{"compound": "trigonal NbSi3C2Ge2", "space_group": "#156", "system": "external pressure of 6 GPa", "method": "GFN1-xTB (tight binding)", "volume [Å³/atom]": 14.2}
{"compound": "trigonal PVS2Se2", "space_group": "#156", "method": "PBE+D3(BJ)", "volume [Å³/atom]": 18.4}
{"compound": "cubic LiAgO", "space_group": "#216", "method": "MS2", "volume [Å³/atom]": 12.7}
{"compound": "SnSi2O6", "space_group": "C2", "method": "SevenNet-0 (machine-learned potential)", "volume [Å³/atom]": 15.0}
{"compound": "orthorhombic NbRuCuAl", "space_group": "#47", "system": "biaxially strained by +2.4% in the (001) plane", "method": "DFT-r2SCAN", "volume [Å³/atom]": 14.9}
{"compound": "trigonal Hg3S2Se", "space_group": "#156", "method": "PET-OMAD-S (machine-learned potential)", "volume [Å³/atom]": 26.5}
{"compound": "Hf2MoTiO8", "space_group": "Pm", "method": "MACE-MPA-0 (machine-learned potential)", "remark": "not the ground state", "volume [Å³/atom]": 11.3}
{"compound": "Sr2ZrSnO6", "space_group": "Pmm2", "method": "rigid-ion Morse (force field)", "remark": "doubtful", "volume [Å³/atom]": 14.0}
{"compound": "Ta2O5", "space_group": "Cmmm", "system": "-1.5% uniaxial strain along [001]", "method": "DFT-PBE", "volume [Å³/atom]": 13.8, "experimental value": "unstrained Ta2O5 (Pmmm): volume 12.73 Å³/atom (diffraction)"}
{"compound": "Ti3C2Si MAX phase", "system": "biaxially strained by -3% in the (0001) plane", "method": "DFT-PBE", "volume [Å³/atom]": 11.6, "experimental value": "unstrained Ti3C2Si (P63/mmc): volume 11.89 Å³/atom (diffraction)"}
{"compound": "trigonal TaWMoP3", "space_group": "#156", "method": "DFT (LDA)", "volume [Å³/atom]": 14.5}
{"compound": "orthorhombic ZrGeO4", "space_group": "#65", "method": "DFT-PBEsol", "volume [Å³/atom]": 11.1, "experimental value": "ZrGeO4 (I41/a): volume 10.41 Å³/atom (diffraction)"}
{"compound": "monoclinic In3Sb3SeTe8", "space_group": "#8", "system": "biaxially strained by +1.6% in the (001) plane", "method": "PBE+D3(BJ)", "volume [Å³/atom]": 30.6}
{"compound": "Hf3Si3N8", "space_group": "C2", "method": "SevenNet-0 (machine-learned potential)", "volume [Å³/atom]": 11.8}
{"compound": "trigonal NbVS3Te", "space_group": "#156", "method": "DFT (LDA)", "volume [Å³/atom]": 18.8}
{"compound": "In2GaAlSe6", "space_group": "R3", "method": "MACE-MPA-0 (machine-learned potential)", "volume [Å³/atom]": 23.9}
{"compound": "Ni2Cu3Al3", "space_group": "C2/m", "system": "+3% biaxial strain in the (010) plane", "method": "DFT (LDA)", "volume [Å³/atom]": 12.2}
{"compound": "Si3C2Ge", "space_group": "P63mc", "method": "DFT-PBE", "volume [Å³/atom]": 13.5}
{"compound": "orthorhombic BaCaCu2O4", "space_group": "#38", "system": "external pressure of 2 GPa", "method": "PET-OMAD-S (machine-learned potential)", "volume [Å³/atom]": 14.1}
{"compound": "cubic Y4MgZnSe8", "space_group": "#216", "system": "external pressure of 2 GPa", "method": "MACE-MPA-0+D3(BJ) (machine-learned potential)", "volume [Å³/atom]": 26.2}
{"compound": "rhombohedral SnGeTe2", "space_group": "#166", "method": "DFT-PBEsol", "volume [Å³/atom]": 28.4}
{"compound": "orthorhombic SiGe9", "space_group": "#44", "method": "SevenNet-l3i5 (machine-learned potential)", "volume [Å³/atom]": 23.4}
{"compound": "monoclinic CSi3", "space_group": "#6", "method": "SevenNet-l3i5 (machine-learned potential)", "volume [Å³/atom]": 15.3}
{"compound": "NbTi3Si2Ge2", "space_group": "Pmmm", "system": "-0.75% uniaxial strain along [001]", "method": "DFT-PBE", "volume [Å³/atom]": 15.7}